Calculated properties

In experiments on unstrained V2AlC (MAX phase, P63/mmc), the band gap is 0 eV (a metal, no gap).
Task: estimate the LDA result for V<sub>2</sub>AlC MAX phase (P6<sub>3</sub>/mmc) ((10-10) biaxial strain, ε<sub>∥</sub> = -1.5%, ε<sub>⊥</sub> = 0).
Answer: theoretical bandgap 0.00 eV

Task: estimate the r²SCAN result for trigonal Pt<sub>2</sub>AgS<sub>3</sub> (P-3m1).
Answer: theoretical bandgap 0.46 eV

Task: estimate the r²SCAN result for monoclinic InGa<sub>3</sub>Al<sub>2</sub>P<sub>4</sub>As<sub>2</sub> (Cm).
Answer: theoretical bandgap 1.43 eV

Q: What does HSE06 give for orthorhombic CsH<sub>2</sub>P (Amm2)?
A: The theoretical bandgap is 2.65 eV.

In experiments on unstrained InTe (tetragonal TlSe-type, I4/mcm), the band gap is 0.4 eV (77 K, scanning tunnelling spectroscopy).
Q: What does WC give for cubic InTe (Fm-3m) (uniaxial [111] strain of -2%)?
A: The theoretical bandgap is 0.00 eV.

Task: estimate the HSE06 result for rhombohedral Sn<sub>5</sub>S<sub>2</sub>Se<sub>2</sub>Te (R3m) ((10-10) biaxial strain, ε<sub>∥</sub> = +2.4%, ε<sub>⊥</sub> = 0) (remark: doubtful: the cells may differ in a second way, such as a distortion that only some of them made, so their differences needn't come from the stated change).
Answer: theoretical bandgap 0.39 eV

Q: What does optB88-vdW+SOC give for cubic CrCu<sub>3</sub> (Pm-3m) (remark: not the ground state)?
A: The theoretical bandgap is 0.00 eV.

Q: What does LDA give for orthorhombic TiNb<sub>5</sub> (Cmmm) (external pressure of 7.5 GPa)?
A: The theoretical bandgap is 0.00 eV.

Task: estimate the PBE0@PBE result for hexagonal LiCaAs (P-6m2).
Answer: theoretical bandgap 1.51 eV

Q: What does HSE06 give for monoclinic Cs<sub>2</sub>TlInTe<sub>2</sub> (Pm)?
A: The theoretical bandgap is 1.64 eV.

Experimentally, Ag2O (Pn-3m) has a band gap of 1.2 eV (approximate value).
Q: What does PBEsol0 give for cubic Ag<sub>2</sub>O (Fm-3m) (remark: doubtful: the run may have ended in a false, metastable or unconverged electronic or spin state)?
A: The theoretical bandgap is 0.62 eV.

Task: estimate the HSE06 result for trigonal CsLiZnF<sub>6</sub> (P312) (applied [11-20]–[1-100] shear of +3%) (remark: doubtful).
Answer: theoretical bandgap 0.47 eV

In the lab, unstrained Bi4O7 (P-1) shows a band gap of 1.89 eV (optical gap quoted from earlier work).
Q: What does LDA give for Bi4O7 (P-1) (-1.5% biaxial strain in the (100) plane)?
A: The theoretical bandgap is 1.05 eV.

Task: estimate the LDA result for tetragonal Mg<sub>2</sub>CoAg (P4/mmm) (cell parameters taken from Mg<sub>2</sub>PtAg).
Answer: theoretical bandgap 0.00 eV

Task: estimate the r2SCAN+SOC result for TiIrRhSn (I-4m2).
Answer: theoretical bandgap 0.00 eV

Task: estimate the HSE06 result for tetragonal LiAuF<sub>4</sub> (I4/mcm).
Answer: theoretical bandgap 4.16 eV